- ScO2 (space group C2/m): HSE06 atomic volume 10.5 Å³/atom
- GaTiZr2C2 (space group P63/mmc): r2SCAN net spin moment 0.00 μB/atom
- KBa2O (space group Cmme), (001) surface: r2SCAN (remark: on (001), next to Ba) r2SCAN activation energy for NH3 dissociation from the gas phase 0.53 eV, r2SCAN activation energy for dissociation of adsorbed NH3 1.05 eV, E_TS for NH3 dissociation in r2SCAN 0.532 eV
- Cd3As2O8(10-1) (space group P21/c): r²SCAN+rVV10 surface formation energy 0.80 J m⁻²
- Ho8Cr7SbO32 (space group I222): r²SCAN+U shear modulus of elasticity 53 GPa, Young's modulus 142 GPa
- Al3Zr5C (space group P63/mcm): the RPA on the rivals' mixture (on r²SCAN's orbitals) ΔE_RPA relative to the competing phase mixture 59 meV atom⁻¹
- ZnNa2Se2 (space group Ibam): G0W0 from r²SCAN (with r²SCAN's spin-orbit coupling added) computed lowest direct G₀W₀ quasiparticle gap including SOC 3.58 eV, computed E_g,dir − E_g (G0W0+SOC) 0.00 eV
- In2Sr6O (space group Fm-3m): r²SCAN+rVV10 density 4.31 g/cm³, E_hull (compound itself excluded from the hull) 51 meV atom⁻¹, cohesive energy 3.13 eV atom⁻¹, electronic DOS g(E_F) 0.65 per eV per atom
- Ti2SrO5 (space group Pnma): HSE06 atomic volume 13.1 Å³/atom; vs experimental value: Ti2SrO5 (Cmm2): volume 24.65 Å³/atom (diffraction)
- Hf5MoSi4 (space group P4/m): r2SCAN atomic volume 17.2 Å³/atom
- Zr5Hf3N2 (space group Ibam): r2SCAN atomic volume 18.8 Å³/atom
- Lu2Ge2O7 (space group C2/m), O vacancy: r²SCAN, against HSE06's band edges E_C − E_D of the O vacancy 2.80 eV, deepest defect energy level (above the VBM or below the CBM, whichever is closer) 2.80 eV, acceptor transition level relative to the valence band maximum 4.93 eV
- In3AsP2 (space group Cc), P interstitial: the study of a defect in DD-RSH-CAM (with r²SCAN+rVV10's lattice and size correction) DD-RSH-CAM donor ionization energy 0.05 eV, DD-RSH-CAM depth of the defect's deepest level from the nearer band edge 0.05 eV
- TiTlSbO6 (space group P312): r²SCAN (on a learned potential's structures, which DFT didn't relax again where its forces were small, with any size correction from that potential's own relaxations) migration barrier E_m for 3D O diffusion by the vacancy mechanism 1.55 eV
- CdK4As2 (space group R-3m): r2SCAN density 2.58 g/cm³, E_hull (compound itself excluded from the hull) -49 meV atom⁻¹, cohesive energy 2.01 eV atom⁻¹
- MgTm2S4 (space group Fd-3m): r2SCAN density 4.90 g/cm³, E_hull (compound itself excluded from the hull) -9 meV atom⁻¹